Computed values

| Formula | Space group | System | Theory | Remark | Result | measured |
|---|---|---|---|---|---|---|
| cubic rhenium(VI) oxide | Pm-3m, #221 | +1% strain applied along the [111] axis | r2SCAN+D3(BJ)-ATM | - | density of states within about 0.2 eV of the Fermi energy 0.216 states/eV per atom; average electron speed at the Fermi level 8.863 10⁵ m/s; direction-averaged ω_p 5.856 eV; Drude ħω_p (ab-plane component) 5.829 eV; free-carrier plasma energy in the c direction 5.910 eV; ⟨ρλ⟩ (orientational average) 13.01 10⁻¹⁶ Ω m² | ReO3 (Pm-3m): plasma energy 5.5 eV (by Drude analysis of optical data, on a bulk sample); unstrained ReO3 (Pm-3m): plasma energy 5.5 eV |
| MgAgZn4Al6 | C2/m, #12 | - | PET-OMAD-S (machine-learned potential) | - | mean atomic volume 16.0 Å^3/atom | - |
| Na2CdSnBr6 | R3, #146 | - | r2SCAN | - | C13 19.92 GPa; C33 35.87 GPa; C44 10.63 GPa; Poisson's ratio (Hill) 0.343; v_L (polycrystal) 2.967 km/s; speed of sound (shear waves, polycrystal) 1.451 km/s | - |
| TiOs2Sn | Fm-3m | on the lattice of TiOs2Ge | HSE06 | doubtful | computed min. direct gap 1.471 eV | - |
| Nb6AlIn2C3 | Cm, #8 | - | r2SCAN | - | density of states within about 0.4 eV of the Fermi energy 0.368 states/eV per atom; highest phonon frequency at q = 0 for the cell used in the calculation 632.0 cm⁻¹; mixing energy relative to Nb2InC and Nb2AlC in the R3m structure 10.36 meV per atom | - |
| LaYSe4 | C2/m, #12 | - | PBEsol | - | mass per unit volume 5.477 g/cm^3; avg. NN distance r_NN 2.706 Å; a 17.05 Å; length of lattice vector b 4.663 Å; length of lattice vector c 9.322 Å; conventional unit cell angle β 117.2 deg | - |
| AlB2-type MnB2 | P6/mmm | +1.12% shear strain between [0001] and [11-20] | OFR2 | - | density of states within about 0.4 eV of the Fermi energy 0.207 states/eV per atom; maximum local spin moment 2.512 μB; E(ε) − E(0) 0.385 meV per atom; stress in shear 1.436 GPa | unstrained MnB2 (P6/mmm): ordered moment 2.6 μB (powder, for Mn, neutron diffraction) |
| Pb4CdSTe4 | R-3m, #166 | - | PBEsol | doubtful | static k value 130.3 | - |
| CuC2NH2Br | P-1, #2 | +2.4% (010) biaxial strain, out-of-plane dimension fixed | HSE06+D3(BJ) | without LO-TO splitting | highest optical phonon frequency at Γ 3222 cm⁻¹ | - |
| Y2Cu2Te | P-6m2, #187 | - | PBEsol | - | C33 118.3 GPa; C44 16.51 GPa; direction-averaged ω_p 3.272 eV; Drude ħω_p (ab-plane component) 3.706 eV; free-carrier plasma energy in the c direction 2.158 eV; ⟨ρλ⟩ (orientational average) 18.38 10⁻¹⁶ Ω m² | - |
| 15R-carborundum | - | - | DD-PBE0 | - | computed band-gap energy 2.93 eV | band gap 3.0 eV (15R, indirect) |
| TiSi5C6 | P3m1, #156 | - | PBEsol | without LO-TO splitting | highest optical phonon frequency at Γ 895 cm⁻¹ | - |
| GeSi5 | I-4m2 | at 1 GPa | PBEsol | doubtful: two programs disagree under PBEsol | lattice thermal conductivity in the c direction at 300 K 45.90 W/mK | - |
| Li2TeSeO6F2 | Cm, #8 | - | r2SCAN+D3(BJ) | doubtful | m_h* (harmonic average over directions) 6.130 mₑ | - |
| Ag2Sb | Fm-3m, #225 | - | MACE-MPA-0 (machine-learned potential) | - | VRH shear modulus G 6.75 GPa; VRH-averaged elastic modulus E 19.46 GPa; C11 59.49 GPa; C12 53.66 GPa; C44 11.71 GPa; Poisson's ratio (Hill) 0.442 | - |
| Ge2SeS | Cm, #8 | - | rVV10 | doubtful: it relaxed to a cell whose proportions differ from the given one's by over 8% | computed band-gap energy 0.20 eV | Ge2SeS (alloy, Pnma): band gap 1.28 eV (optical absorption) |